Calculated properties

crystal & symmetry & experiment & functional & volume [Å³ per atom] \\
\hline
Na3Ta2NbN6 & C2/m & - & DFT-r2SCAN & 11.9 \\
orthorhombic Ti6Pd5Cu & Immm & - & DFT-r2SCAN & 15.2 \\
PdF5 & C2/c & - & r²SCAN+rVV10 & 12.1 \\
monoclinic La6SbAs2Se3 & C2/m & - & r²SCAN+rVV10 & 29.7 \\
rhombohedral CeLuSe2 & R-3m & - & DFT-r2SCAN & 24.6 \\
orthorhombic Fe2Rh & Cmmm & - & DFT-r2SCAN & 12.9 \\
Ba3Ga3NbSi2O14 & P321 & - & DFT-r2SCAN & 14.3 \\
Ba3ScNp2O9 & Cm & - & r²SCAN+U & 16.0 \\
monoclinic BaSr5S6 & C2/m & - & r²SCAN+rVV10 & 28.1 \\
monoclinic CaGe2Br6 & C2/m & - & r²SCAN+rVV10 & 30.1 \\
monoclinic ZnBeSe2 & Cm & - & DFT-r2SCAN & 19.9 \\
orthorhombic Cs2NaLiSe2 & Ibam & - & r²SCAN+rVV10 & 30.6 \\
monoclinic Ge2IBr3 & C2/m & - & r²SCAN+rVV10 & 31.5 \\
cubic americium monotelluride (AmTe) & Fm-3m & - & r²SCAN+rVV10 & 33.0 \\
tetragonal Li2BaBe4O6 & P4/ncc & - & DFT-r2SCAN & 9.0 \\
C4H6O2N2 & Pc & volume 9.60 Å³/atom (100 K, diffraction) & r²SCAN+rVV10 & 9.1 \\
orthorhombic MnPS & Pmn21 & - & DFT-r2SCAN & 17.4 \\
triclinic Li3Mn3TiO8 & P-1 & - & r²SCAN+U & 9.9 \\
orthorhombic Sr3Ga2P4 & Pnnm & - & r²SCAN+rVV10 & 24.7 \\
rhombohedral Tl4MgU3Te8 & R-3m & - & r²SCAN+rVV10 & 34.5 \\
triclinic C4H16N2O10 & P-1 & volume 8.25 Å³/atom (150 K, diffraction) & r²SCAN+rVV10 & 7.8 \\
orthorhombic Ti4CuAl3 & Pmma & - & DFT-r2SCAN & 15.7 \\
hexagonal ThCoSn & P-62m & - & DFT-r2SCAN & 21.0 \\
tetragonal RbLiMnI4 & I-4 & - & r²SCAN+U+rVV10 & 41.0 \\
tetragonal Ba2Pd4Ga3Sn & P-4m2 & - & DFT-r2SCAN & 22.0 \\
monoclinic CsRb2BiBr6 & P21/c & - & r²SCAN+rVV10 & 39.9 \\
monoclinic Ti6C3O2 & C2/m & - & DFT-r2SCAN & 10.8 \\
tetragonal Sc2HfSb3 & I4/mmm & - & r²SCAN+rVV10 & 24.7 \\
tetragonal Ti4NiZn3 & P4/mmm & - & DFT-r2SCAN & 14.9 \\
MgHf2Co2Ir2Al & P-4m2 & - & DFT-r2SCAN & 15.1 \\
tetragonal Y2CuGa5 & I4mm & - & DFT-r2SCAN & 19.1 \\
monoclinic Zr2CoSi & P21/m & - & DFT-r2SCAN & 17.4 \\